Benchmark for C8H12N2O2 (P21/c)

### Volume
| source | value | notes |
|---|---|---|
| r2SCAN+rVV10 | 8.05 Å³/atom | calculated |
| expt. | 8.44 Å³/atom | 120 K, diffraction |